Task: estimate the r2SCAN result for RbKTe5 (space group Cm).
Answer: incompressibility 16 GPa

Task: estimate the PET-MAD-S 1.6 (machine-learned potential) result for orthorhombic ordered Sn₀.₅Ge₀.₃Si₀.₂ (space group Imm2).
Answer: incompressibility 53 GPa

Q: What does MACE-MPA-0 (machine-learned potential) give for RuCo5Cu2 (space group P-6m2)?
A: The incompressibility is 194 GPa.

Task: estimate the PBEsol result for orthorhombic MoPt₃ (space group Pmmm).
Answer: incompressibility 298 GPa

Task: estimate the GFN1-xTB (tight binding) result for monoclinic ZrTi₂VC₄ (space group C2/m).
Answer: incompressibility 246 GPa

Q: What does PBEsol give for CrN2 (space group P-6m2)?
A: The incompressibility is 353 GPa.
Experimentally, CrN2 (P63/mmc) has a bulk modulus of 286 GPa (in situ high-pressure X-ray diffraction).

Task: estimate the rVV10 result for hexagonal WVS₂Se₂ (space group P6̄m2).
Answer: incompressibility 52 GPa

Task: estimate the HSE06 result for tetragonal CaCoPdGe₂ (space group I4̄m2).
Answer: incompressibility 88 GPa

Task: estimate the HSE12s result for kesterite-type Cu₂ZnSiS₄.
Answer: incompressibility 77 GPa

Task: estimate the MACE-MPA-0 (machine-learned potential) result for monoclinic LaRuAl (space group C2/m).
Answer: incompressibility 49 GPa

Q: What does PBEsol give for tetragonal Ta₄AlSn (space group I422)?
A: The incompressibility is 185 GPa.

Task: estimate the rVV10 result for PtSeTe (space group C2/m).
Answer: incompressibility 52 GPa

Task: estimate the MACE-MPA-0 (machine-learned potential) result for tetragonal RbV₂S₂O (space group P4/mmm) (on the lattice of CsV2S2O).
Answer: incompressibility 28 GPa

Task: estimate the PET-OMat-S (machine-learned potential) result for rhombohedral IrRhNi₂Al₄ (space group R3̄m).
Answer: incompressibility 179 GPa

Q: What does BLYP+D3 give for Cs2MgGeS4 (space group I-42m)?
A: The incompressibility is 21 GPa.

Q: What does PBEsol give for tetragonal AuInGeS₄ (space group I4̄)?
A: The incompressibility is 36 GPa.

Q: What does r2SCAN give for tetragonal AgNi₂AlTe₄ (space group I4̄2m) (on the lattice of AgZn2AlTe4)?
A: The incompressibility is 33 GPa.

Q: What does SevenNet-l3i5 (machine-learned potential) give for Ti4C3 (space group R-3m)?
A: The incompressibility is 183 GPa.

Task: estimate the PBEsol result for PtSbSe (space group P3m1).
Answer: incompressibility 71 GPa

Task: estimate the PBEsol result for TiNb (space group Pmmn).
Answer: incompressibility 140 GPa

Task: estimate the PET-OMat-S (machine-learned potential) result for Mg2HgZnSeTe3 (space group Amm2).
Answer: incompressibility 38 GPa

Q: What does SevenNet-l3i5 (machine-learned potential) give for IrCo3Pt (space group R3m)?
A: The incompressibility is 241 GPa.

Q: What does PBEsol give for orthorhombic NbPtGe (space group Pnma)?
A: The incompressibility is 215 GPa.

Task: estimate the GFN1-xTB (tight binding) result for orthorhombic Ga₅AlN₆ (space group Pmm2).
Answer: incompressibility 98 GPa